According to r2SCAN+U, KNaNi2O4 (Cm) has an energy of formation of -1.27 eV per atom.
At the r2SCAN meta-GGA level, LiLaB2O5 (C2221) shows a density of 4.12 g/cm³, an energy above competing phases of 36 meV/atom and a cohesive energy of 6.53 eV/atom.
At the r2SCAN+U fit to orders, mean field level, NiMnF6 (R-3) shows a mean-field Curie temperature by the fit to orders of 63 K.
According to HSE06 hybrid DFT, Tl2HgSiSe4 (I-42m) has a calculated least direct gap of 1.32 eV.
At the r2SCAN meta-GGA level, NaClO4 (I41/a) shows a volume of 12.4 Å³ per atom. In the lab, NaClO4 (Cmcm) shows a volume of 13.58 Å³/atom (diffraction).
According to r2SCAN+U+rVV10, FeBr3 (R-3c) has an energy of formation of -0.57 eV per atom. Experiment gives FeBr3 (R-3) a formation enthalpy of -265 kJ/mol (298 K).
According to r2SCAN meta-GGA, Mn2Ir4ZnGa (P4/mmm) has a volume of 13.8 Å³ per atom.
According to r2SCAN+U, RbCrICl2 (P4_2/mcm) has a net moment of 0.00 μB per atom.
According to r2SCAN meta-GGA, Sr2ZnSi (R3m) has a bulk modulus of 30 GPa.
At the DFT (PBE) level, double perovskite Sr2AlTaO6 (Fm-3m) (no spin) shows a shear modulus of 106 GPa and a Young's modulus of 262 GPa.
At the r2SCAN meta-GGA level, Ba3Am2O5Te (Pmmm) shows a density of 7.46 g/cm³, an energy above competing phases of 41 meV/atom and a cohesive energy of 5.30 eV/atom.
At the r2SCAN meta-GGA level, Ca2Rh6B3 (Pmm2) shows a volume of 13.7 Å³ per atom.
According to r2SCAN meta-GGA, Hf5Zr4B2C8 (R-3m) has a calculated band gap of 0.00 eV.
At the r2SCAN+rVV10 level, CoMn2S2Br2 (P-4m2) shows a density of 3.94 g/cm³ and a cohesive energy of 3.93 eV/atom.
At the r2SCAN meta-GGA level, Cs (Fm-3m) shows a volume of 124.5 Å³ per atom. When Cs (Im-3m) is measured, the volume is 110.45 Å³/atom (5 K, diffraction).
At the r2SCAN meta-GGA level, LiBPO4F (Cc) shows an energy of formation of -2.58 eV per atom.
At the r2SCAN meta-GGA level, Li5SbS4 (P2_1/m) shows a net moment of 0.00 μB per atom.
According to DFT (PBE), LaO2 (Pa-3) has a density of 5.62 g/cm³, an energy above competing phases of 395 meV/atom and a cohesive energy of 5.99 eV/atom.
At the r2SCAN+rVV10 level, W2Te3S (P1) (no spin) shows a calculated band gap of 0.95 eV.
According to r2SCAN meta-GGA, VMoAs2 (P63/mmc) has an energy of formation of -0.45 eV per atom.
At the r2SCAN+rVV10 level, MoOCl3 (P4_2nm) (remark: the magnetic order is undecided) shows a largest atomic moment of 0.37 μB, a magnetisation of 0.00 T and a lead of parallel spins over the best other order of 0.0 meV per magnetic atom.
According to r2SCAN meta-GGA, Li2CuAsO4 (Pc) has a density of 4.12 g/cm³ and a cohesive energy of 4.28 eV/atom.
At the r2SCAN+rVV10 level, PbNiBr6 (P4_2/m) shows a net moment of 0.00 μB per atom.
At the r2SCAN meta-GGA level, RbCuCl4 (C2/c) shows a volume of 27.2 Å³ per atom.
According to HSE06 hybrid DFT, Li3Mn2SnAs (P4mm) has a calculated band gap of 0.34 eV.
At the r2SCAN meta-GGA level, NaBaFe2O6 (P4/mmm) shows a density of 5.44 g/cm³, a cohesive energy of 4.69 eV/atom and a states at Fermi level of 0.277 per eV per atom.
According to rev-vdW-DF2, (N4H4)(Cl2)2 (P-1) has a density of 1.86 g/cm³.
At the r2SCAN+U level, BeCoO2 (Pna21) shows an energy of formation of -2.11 eV per atom.
According to DFT (PBE), ZrCuGa (P6_3mc) has a volume of 16.8 Å³ per atom.
At the r2SCAN meta-GGA level, Zr3TiRh2 (Fmm2) shows a largest atomic moment of 0.84 μB, a magnetisation of 0.08 T, a size of the spin polarisation at Fermi level of 14 % and a lead of parallel spins over the best other order of 56 meV per magnetic atom.
At the r2SCAN meta-GGA level, EuPdBi (P6_3mc) shows a net moment of 0.00 μB per atom.
According to r2SCAN+U, MnThI6 (C2/m) has an energy of formation of -1.17 eV per atom.